Simulation summary

Crystal  Symmetry  Case  Functional  Remark  top zone-centre optical mode [cm^-1]  experimental value
CsAsBr4  Cmmm  -  PET-OMAD-S (machine-learned potential)  without LO-TO splitting  200  -
WMo3Ni2Pt2  Pmm2  -  PET-OMat-S (machine-learned potential)  without LO-TO splitting  234  -
β-BaCu2S2  -  -  PBE+D3  without LO-TO splitting  290  -
platinum disulphide (PtS2)  P-3m1  (0001) in-plane biaxial strain of -0.8%  PET-MAD-S 1.6+D3(BJ) (machine-learned potential)  doubtful: it relaxed to a cell whose proportions differ from the given one's by over 8%; without LO-TO splitting  357  PtS2 (P-3m1): highest zone-centre phonon = 343 cm⁻¹ (film, Raman)
Os2CdZn4Ga  R-3m  -  PET-OMAD-S (machine-learned potential)  without LO-TO splitting  211  -
In4PAsSb2  I-4  -  PET-OMat-S (machine-learned potential)  without LO-TO splitting  282  -
Al5PAs4  I-4  -  GFN1-xTB (tight binding)  without LO-TO splitting  400  -
Al3AsSb2  Imm2  -  DFT (PBE)  without LO-TO splitting  332  -
Sb2S3  -  sheet, -0.5% biaxial strain in its plane  DFT (PBEsol)  without LO-TO splitting  294  -
In5P4As  R3m  -  SevenNet-l3i5+D3(BJ) (machine-learned potential)  without LO-TO splitting  345  -
rock-salt tin antimonide  Fm-3m  under uniaxial strain of +1% in the [001] direction, other dimensions fixed  r2SCAN meta-GGA  without LO-TO splitting  74  -
LiAgCl2  R-3m  -  DFT (PBEsol)  without LO-TO splitting  275  -
MgZnSe2  R3m  -  MACE-MPA-0 (machine-learned potential)  without LO-TO splitting  277  -
ZrFePd  Imma  -  PET-OMat-S (machine-learned potential)  without LO-TO splitting  304  -
rutile TiO2  P42/mnm  -  GFN1-xTB (tight binding)  without LO-TO splitting  668  highest zone-centre phonon = 826 cm⁻¹ (rutile, single crystal, B2g mode)
WMoSi4  P2  -  PET-OMat-S (machine-learned potential)  without LO-TO splitting  422  -
TiNbGe2Si2  F222  -  PET-OMAD-S (machine-learned potential)  without LO-TO splitting  368  -
rock-salt zirconium(III) nitride  Fm-3m  -  DFT (PBE)  without LO-TO splitting  477  -
GaRu3C  Pm-3m  -  optB86b-vdW  without LO-TO splitting  570  -
Li2VNbO6  P4/m  -  SevenNet-l3i5 (machine-learned potential)  without LO-TO splitting  824  -
lutetium(III) fluoride (LuF3)  P-3m1  at a pressure of 12 GPa  DFT (PBEsol)  without LO-TO splitting  532  LuF3 (Pnma) at ambient pressure: highest zone-centre phonon = 528 cm⁻¹ (295 K, polarized Raman)
Sb2WO6  Aea2  -  DFT-LDA  without LO-TO splitting  1010  Sb2WO6 (P-1): highest zone-centre phonon = 884 cm⁻¹ (nanostructure, 295 K, Raman)
FePtNi2  Pmm2  -  MACE-MPA-0 (machine-learned potential)  without LO-TO splitting  249  -
hcp elemental rhodium  P6_3/mmc  at a pressure of 4.5 GPa  PET-OMat-S (machine-learned potential)  without LO-TO splitting  245  -